{"compound": "thortveitite-type In2Ge2O7", "space_group": "C2/m", "system": "-1.2% biaxial strain in the (100) plane", "method": "vdW-DF-cx", "atomic volume [Å3/atom]": 13.1, "measured": "unstrained In2Ge2O7 (C2/m): volume 12.73 Å³/atom (300 K, diffraction)"}